DFT results

Experimentally, BaZrO3 (Pm-3m) has a volume of 14.73 Å³/atom (diffraction). LDA gives cubic barium zirconate (Pm-3m) (initial space group Amm2) a volume of 14.3 Å³/atom.

As measured, Pt3Mn (Pm-3m) has a volume of 14.80 Å³/atom (diffraction). PBE gives Cu3Au-type Pt3Mn (ferromagnetic) a volume of 15.1 Å³/atom.

PET-MAD-S 1.6 (machine-learned potential) predicts that SrCaSnZrO6 (F-43m) has a volume of 13.6 Å³/atom.

r2SCAN predicts that Si11C (Pm) ((001) plane strained biaxially by +1%) has a volume of 18.6 Å³/atom.

PET-OMAD-S (machine-learned potential) gives ordered Sc0.5Ga0.5N (I4_1/amd) a volume of 10.4 Å³/atom.

PET-OMAD-S (machine-learned potential) gives half-Heusler TiPtGe a volume of 17.3 Å³/atom.

rigid-ion Morse (force field) gives MgZnO2 (Cm) (+1.5% uniaxial strain along [100]) a volume of 11.9 Å³/atom.

GFN1-xTB (tight binding) gives ordered Si0.5Ge0.5 (Cm) a volume of 23.2 Å³/atom.